trigonal PdPtFe (P3m1, No. 156) / PET-OMat-S (machine-learned potential) (remark: not the ground state) / elastic stiffness coefficient c$_{44}$: 58.65 GPa / Poisson's ratio (Voigt–Reuss–Hill average): 0.312 / aggregate compressional wave velocity V$_{P}$: 4.370 km/s / polycrystalline shear wave velocity: 2.284 km/s / Θ$_{D}$ (elastic): 312.0 K
A-type Y2O3 (P-3m1) / PET-OMat-S (machine-learned potential) / elastic stiffness coefficient c$_{44}$: 73.05 GPa / Poisson's ratio (Voigt–Reuss–Hill average): 0.369 / aggregate compressional wave velocity V$_{P}$: 5.986 km/s / polycrystalline shear wave velocity: 2.725 km/s / Θ$_{D}$ (elastic): 381.8 K [experiment: Y2O3 (Ia-3): longitudinal speed of sound = 6.876 km/s (polycrystal, 99.99% dense, ultrasonic pulse-echo); Y2O3 (cubic, Ia-3): Poisson's ratio = 0.292 (polycrystal, 298 K, resonance), transverse speed of sound = 3.609 km/s (polycrystal, 298 K, resonance), Debye temperature = 465 K (single crystal)]